Simulation summary

Compound & Space group & System & measured & Functional & Remark & Result \\
\hline
ordered Cs0.75Rb0.25HPo & Imm2, #44 & - & - & r²SCAN & - & volume per atom 36.8 Å3/atom \\
CuSr2Si & Amm2, #38 & - & - & MACE-MPA-0 (machine-learned potential) & - & lowest optical phonon frequency at Γ (imaginary shown as negative) 78.35 1/cm \\
Sc2O & I41/amd & - & - & PBEsol & - & volume per atom 15.1 Å3/atom \\
Ba3Mg2Cu2Bi4 & P-3m1 & - & - & r²SCAN & - & lowest optical phonon frequency at Γ (imaginary shown as negative) 33.01 1/cm \\
AuCuK2O4 & Amm2, #38 & in the unit cell of Rb2CuAuO4 & - & PBEsol & without LO-TO splitting & highest phonon wavenumber at q = 0 (without LO–TO splitting) 621 1/cm \\
Al3Rh2Nb & P4/mmm, #123 & biaxially strained by +2% in the (001) plane & - & PBEsol & - & electronic density of states near the Fermi level (within about 0.2 eV) 0.413 states/eV per atom; strain energy per atom 9.495 meV/atom; mean biaxial stress (tension positive) 5.202 GPa \\
CoKS2 & R3m, #160 & - & - & mBEEF & - & volume per atom 18.6 Å3/atom \\
PdCu & P3m1, #156 & in the unit cell of RhPd & unstrained PdCu (Pm-3m): band gap = 0 eV (metallic, no gap) & HSEsol+SOC & - & calculated energy band gap 0.00 eV \\